* TaSi2C2Sn (P3m1), (11-20) surface, 9.3 Å film: r2SCAN work function 4.5 eV
* R8 tin, (11-20) slab, 18.3 Å film, hydrogen-capped: RPBE+D3 mean density of states in a window of roughly ±0.2 eV centred on EF 0.069 states/eV per atom
* Ag6AlSn (No. 25), neutral Sn-site vacancy (VSn), 32-atom cell, from the pure elements: PBE (remark: doubtful) defect formation enthalpy ΔHf 1.0 eV
* AsNbSi (No. 129), (100) slab, 5.2 Å film: r2SCAN+D3(BJ)-ATM surface energy per unit area 2.3 J m-2
* GeO4Si (No. 7), (010) slab, 14.1 Å film: PBE (remark: doubtful: it includes the strain energy of another functional's geometry) surface energy per unit area 1.4 J m-2
* Li2MoO4V (No. 2): r2SCAN a-axis lattice constant 2.778 Å, b 4.805 Å, unit-cell edge length c 5.405 Å, ρ 5.412 g/cc, mean nearest-neighbour distance 2.030 Å, avg. distance from Mo to its 6 NNs 2.091 Å
* rutile titania, (101) slab, 12.5 Å film: PBEsol calculated electronic band gap 1.9 eV [experiment: bulk TiO2 (rutile, P42/mnm): band gap 3.02 eV]
* molybdenum (No. 229), (001) slab, 6.3 Å film: PET-OMat-S (machine-learned potential) surface energy per unit area 3.1 J m-2 [experiment: Mo (bcc, Im-3m): mean surface energy 2.2 J/m²]
* zinc-blende gallium(III) phosphide (No. 216): PET-OMAD-S (machine-learned potential) ΔEf -0.4 eV atom⁻¹ [experiment: formation enthalpy -24.9 kcal/mol (sphalerite, 298 K, from cell with black phosphorus, emf)]
* CsO2Rb (No. 44), (100) slab, 10.5 Å film: PBE+D3 (remark: doubtful: it includes the strain energy of another functional's geometry) surface energy per unit area 0.5 J m-2
* ilmenite cadmium titanium oxide (No. 148), (10-11) slab, 17.3 Å film: revPBE calculated electronic band gap 2.9 eV [experiment: CdTiO3 (R-3): band gap 4.03 eV (film, 174.85 nm, UV-Vis transmission)]
* H-lanthanum borate (No. 11), (010) slab, 5.1 Å film: CHGNet 0.3.0 (machine-learned potential) surface energy per unit area 0.7 J m-2
* GeO4Sn (No. 113), (100) slab, 6.9 Å film: PBE0@PBE E_vac − E_CBM 5.6 eV
* vanadium tetrafluoride, Sb-for-vanadium substitution (Sb_V) in a sheet, 1 in 4: LDA work function 6.7 eV
* AsGe2P (No. 8): LDA (remark: doubtful: the gap is so narrow that the bands may be inverted) me* 0.11 m_0
* Ir5Ru3 (No. 38), neutral Ru-site vacancy (VRu) (site 2 of 3), 32-atom cell, Ir-rich: PBEsol defect formation enthalpy ΔHf 1.9 eV
* In2P6Sc3Y (No. 12): MACE-MPA-0 (machine-learned potential) ΔEf -0.9 eV atom⁻¹
* MoO6W (No. 6), freestanding sheet, 2 layers: vdW-DF-C09 energy of cleavage 0.5 J m-2
* FeMnNi5Pt (No. 123), Li-for-Ni substitution (LiNi) (next to 4 Mn and 8 Ni), 20% Li: PW91 mean density of states in a window of roughly ±0.4 eV centred on EF 0.750 states/eV per atom, spin polarisation in the vicinity of the Fermi level -22.22 %, total magnetization of the cell 8.87 μB, largest local magnetic moment (spin contribution) 3.315 μB
* C2ScTa (No. 166): PBEsol ΔEf -0.8 eV atom⁻¹
* AgCuLa2Se4 (No. 28): BLYP (remark: doubtful: it includes the strain energy of another functional's geometry) ΔEf -1.3 eV atom⁻¹
* Co, (001) film, about 9 Å thick: PBEsol work function 4.8 eV
* Ge9Sn (No. 8), neutral Ge-site vacancy (VGe) (site 2 of 9), 30-atom cell, Sn-rich: LDA defect formation enthalpy ΔHf 1.7 eV
* ZnCd3Te4 (P-43m): PBEsol (remark: doubtful) static relative permittivity 12